First-principles data

formula & space group & case & expt. & method & remark & result \\
\hline
ordered MoS$_{1.75}$Se$_{0.25}$ & Cm & ε$_{biax}$ = -1.6% in the (100) plane & - & r2SCAN+D3(BJ) & - & lattice parameter along the a axis 25.60 Å; b-axis lattice constant 3.134 Å; c-axis lattice parameter 5.426 Å; calculated density 5.364 g/cm3; average nearest-neighbor distance ⟨d$_{NN}$⟩ 2.399 Å; minimum first-shell distance around Se 2.508 Å \\
TiTaC2 & R-3m & +1.8% shear strain between [11-20] and [0001] & - & SevenNet-l3i5 (machine-learned potential) & - & ΔE vs. the undeformed cell 2.164 meV/atom; shear stress component 3.589 GPa \\
GeSnS2Se2 & - & sheet, -2.4% uniaxial strain along a shortest lattice vector & - & r2SCAN & - & lattice parameter along the a axis 3.552 Å; b-axis lattice constant 6.338 Å; average nearest-neighbor distance ⟨d$_{NN}$⟩ 2.502 Å; vertical distance between the top and bottom atoms 3.120 Å; minimum first-shell distance around S 2.437 Å; distance from sulfur to the furthest atom in its first coordination sphere 2.573 Å \\
sodium bismuth zirconium oxide NaBiZr$_2$O$_6$ & P4mm & - & - & PBE & - & electron effective mass m* 1.02 mₑ \\
chromium niobium nitride CrNbN$_2$ & R$\bar{3}$m & - & - & PBE & - & density of states N(E) averaged over approximately E$_F$ ± 0.2 eV 0.514 states/eV per atom; average Fermi velocity 4.803 10⁵ m/s; spin polarization P close to the Fermi level 3.23 %; largest atomic spin magnetic moment 2.072 μ_B \\
ZrSiC$_2$ & Cm & -3% [001] uniaxial strain, lateral dimensions fixed & - & HSE06@PBE & - & calculated E$_{gap}$ 0.61 eV \\
Pd$_2$Ni$_2$SiGe$_3$ & Pm & ε$_{biax}$ = +3.6% in the (001) plane & - & MACE-MPA-0 (machine-learned potential) & - & V/N 15.1 Å³ per atom \\
intermetallic RhCu & P$\bar{6}$m2 & - & - & PBEsol & doubtful & net magnetization 0.09 μ_B/atom \\
SnHfSiO$_6$ & P2 & -3% uniaxial strain parallel to [010] & - & PET-OMAD-S (machine-learned potential) & - & V/N 19.8 Å³ per atom \\
Ho4NiGa12 & Im-3m & - & - & PBE & - & V/N 18.5 Å³ per atom \\
PbSnO2 & P4mm & - & - & HSE06@PBE & - & calculated E$_{gap}$ 1.12 eV \\
vanadium nitride V$_2$N & P4$_2$/mnm & at the lattice parameters of Ti$_2$N & - & PBEsol & - & density of states N(E) averaged over approximately E$_F$ ± 0.2 eV 1.103 states/eV per atom \\
Zn$_2$TiGeO$_6$ & R3 & - & - & rigid-ion Morse (force field) & - & elastic stiffness constant C$_{44}$ 51.22 GPa; ν (Hill average) 0.305; polycrystalline longitudinal sound velocity 7.037 km/s; aggregate shear-wave velocity V$_S$ 3.729 km/s; Debye temperature Θ$_D$ from the average sound velocity 575.2 K \\
indium gallium zinc oxide InGaZnO$_4$ & R3m & +0.8% uniaxial strain parallel to [11$\bar{2}$0] & - & PBE & - & ΔE vs. the undeformed cell 0.321 meV/atom; uniaxial stress σ (positive in tension) 1.164 GPa \\
scandium lutetium aluminum oxide ScLuAl$_2$O$_6$ & P$\bar{3}$m1 & - & - & PBE & - & electron effective mass m* 0.41 mₑ \\
zinc-blende SiGe & F-43m & +2% uniaxial strain along [111] & Si0.5Ge0.5 (diamond-type random alloy, Fd-3m): highest zone-centre phonon = 490 cm⁻¹ (film, 300 K, Raman scattering) & GFN1-xTB (tight binding) & without LO-TO splitting & ω$_{max}$(Γ) 330 cm^-1 \\